DFT results

Formula & Symmetry & Functional & Volume [Å³/atom] & expt. \\
\hline
Co & R-3m & GGA-PBEsol & 10 & Co (Fm-3m): volume 11.13 Å³/atom (diffraction) \\